crystal, symmetry, case, method, bulk modulus [GPa], measured
rocksalt VC, Fm-3m, -, PBEsol, 329, -
cubic BAs, F-43m, +1.6% biaxial strain in the (111) plane, PBEsol, 125, "unstrained BAs (cubic, F-43m): bulk modulus 148 GPa"
Ti3CdC, Pm-3m, -, r2SCAN, 155, -
ordered Al0.75In0.25, Pm-3m, -, PET-OMAD-S (machine-learned potential), 65, -
alpha-AlF3, -, -, PET-OMAD-S (machine-learned potential), 37, "bulk modulus 53.06 GPa (powder, 295 K, diamond-anvil X-ray diffraction)"
AlBNP, P3m1, uniaxially strained by -1% along [11-20], PBEsol, 175, -
InGaBAs3, Imm2, -, PET-OMat-S (machine-learned potential), 70, -
ordered RbI0.75Br0.25, Pm-3m, -, optB88-vdW, 13, -
ordered Sc0.5Al0.5N, P-4m2, +1% (001) biaxial strain, PBEsol, 165, -
Cs2PtI6, Fm-3m, -, PET-MAD-S 1.6 (machine-learned potential), 9, -
Ba3ZnCd2, P-3m1, -, LDA, 28, -
B1 BaO, -, under 3 GPa pressure, PBEsol, 92, BaO (Fm-3m) at ambient pressure: bulk modulus 68.5 GPa
antiperovskite Ca3NSb, -, uniaxially strained by +3.6% along [001], PBEsol, 56, -
alpha-Sr, -, -, PBEsol, 12, bulk modulus 12 GPa
Mo2ZrCN2, P3m1, -, PBEsol, 308, -
LaZn, Pm-3m, -, PBEsol, 53, -